Simulation summary

Ca3Mn2O7 (I4/mmm) by r²SCAN => computed min. direct gap 1.32 eV [experimental value: Ca3Mn2O7 (Cmc21): band gap 1.29 eV (polycrystal, 295 K, diffuse reflectance)]
NiAsO3 (R3) by r²SCAN+U => computed min. direct gap 2.55 eV
Ag2HgSiSe2S2 (C2) by HSE => computed min. direct gap 1.42 eV, computed band-gap energy (incl. SOC) 1.24 eV
Co10Ge3O16 (R-3m) by HSE => computed min. direct gap 3.36 eV, density ρ 5.97 g cm⁻³, energy above the convex hull of competing phases 0 meV/atom